Computed values

Cd2Zn3S4Se(11-20) surface in R3m, #160, slab thickness = 7.9 Å / DFT-HSE06 / calculated band-gap energy 3.0 eV
SnGe2SeTe2 in Cm, #8 / DFT-PBEsol (remark: doubtful: the gap is so narrow that the bands may be crossed or inverted) / calculated band-gap energy 0.1 eV
CuPt-ordered InAs0.5Sb0.5(11-20) surface in R3m, #160, slab thickness = 6.7 Å / DFT-r2SCAN / calculated band-gap energy 0.6 eV; vs measured: InAs0.5Sb0.5 (alloy, zinc blende, F-43m): band gap = 0.11 eV (film, 5 K, magneto-infrared transmission)
wurtzite LiBr(10-10) surface, slab thickness = 14.3 Å / DFT-PBE / calculated band-gap energy 4.9 eV; vs measured: bulk LiBr (Fm-3m): band gap = 7.9 eV
Ba2HfO4(0 0 1) surface in I4/mmm, #139, slab thickness = 13.5 Å / DFT-PBEsol / calculated band-gap energy 2.9 eV
PdNi2 in C2/c, (001) surface, 8.4 Å film / DFT-PBEsol / calculated band-gap energy 0.0 eV
K5Ca2P3 in I4/mmm, #139 / HSE03 / calculated band-gap energy 0.9 eV
wurtzite MgSe in P63mc / RPBE+D3 / calculated band-gap energy 2.7 eV; vs measured: MgSe (zincblende, F-43m): band gap = 4.0 eV
ordered Si2.5Ge0.5C2 in Cm, #8 / DFT-r2SCAN / calculated band-gap energy 0.0 eV
cotunnite-type BaF2(0 0 1) surface, slab thickness = 12.0 Å / HSE03 / calculated band-gap energy 7.3 eV; vs measured: bulk BaF2 (Fm-3m): band gap = 10.5 eV
W2MoSi6 in C222, #21 / WC / calculated band-gap energy 0.0 eV
ordered In0.5Ga0.5Se in R3m, #160, atomically thin sheet, 4 ML / PBE0@PBE / calculated band-gap energy 1.7 eV
L10 AgAu / DFT (LDA) / calculated band-gap energy 0.0 eV
ZnSnO3(1 0 0) surface in C2/m, #12, slab thickness = 6.3 Å / PBE+D3 / calculated band-gap energy 0.5 eV; vs measured: ZnSnO3 (phase not stated): band gap = 3.5 eV (1e+20 carriers per cm³)
Zr3Al, (0001)-cut slab, ca. 10 Å thick / optB88-vdW / calculated band-gap energy 0.0 eV
PbTe, (001)-cut slab, ca. 10 Å thick, outermost lead exchanged for tin / revPBE / calculated band-gap energy 0.4 eV
Ge3CSi4O16 in C2 / DFT-r2SCAN / calculated band-gap energy 5.3 eV
ordered In0.4Ga0.6P in Cm, #8 / DFT-PBE / calculated band-gap energy 0.9 eV; vs measured: In0.4Ga0.6P (alloy, F-43m): optical gap = 1.85 eV (continuous film 3-3.5 nm thick on GaP(111), ion-implanted and annealed, light absorption edge extrapolation)
Zn2Ti3O8 in R-3m, #166 / DFT-HSE06 / calculated band-gap energy 3.5 eV
Rb2CdICl3 in Immm / B3LYP / calculated band-gap energy 3.9 eV
ordered Sn0.5Ge0.5O2 in F222, #22 / GW (G0W0@PBE) / calculated band-gap energy 3.0 eV
tetragonal LaOCl in P4/nmm, (100) surface, 4.1 Å film / HSE06@PBE (remark: doubtful) / calculated band-gap energy 7.0 eV
AlBN2 in Pmc2_1, #26 / DFT-HSE06 / calculated band-gap energy 5.4 eV
ordered Mg0.5Cd0.5Te(11-20) surface in P3m1, #156, slab thickness = 4.6 Å / HSE06@PBE / calculated band-gap energy 3.3 eV
B3 MgO(1 1 0) surface, slab thickness = 6.5 Å / HSE06@PBE / calculated band-gap energy 4.4 eV; vs measured: bulk MgO (Fm-3m): band gap = 7.7 eV (approximate)
InTl2GaSe4(1 1 0) surface in P2/m, #10, slab thickness = 13.6 Å / DFT-PBEsol / calculated band-gap energy 1.1 eV
SiGeCOS in Cc, #9 / DFT-PBE / calculated band-gap energy 2.3 eV
Pd2Pt2Cd8MgZn3 in Fmm2 / DFT-PBE / calculated band-gap energy 0.0 eV
CsCNS, (100)-cut slab, ca. 8 Å thick / HSE06@PBE / calculated band-gap energy 5.0 eV
β-Si3N4 in P63/m, (0001) surface, 5.8 Å film / vdW-DF-cx / calculated band-gap energy 2.3 eV; vs measured: bulk Si3N4 (amorphous): band gap = 5.0 eV (approximate value)
1T-HfS2, atomically thin sheet, thickness 1 layer / revPBE / calculated band-gap energy 1.3 eV; vs measured: bulk HfS2 (P-3m1): band gap = 1.96 eV (indirect)
halite (NaCl) / HSE06@PBE / calculated band-gap energy 6.5 eV; vs measured: band gap = 8.6 eV (298 K)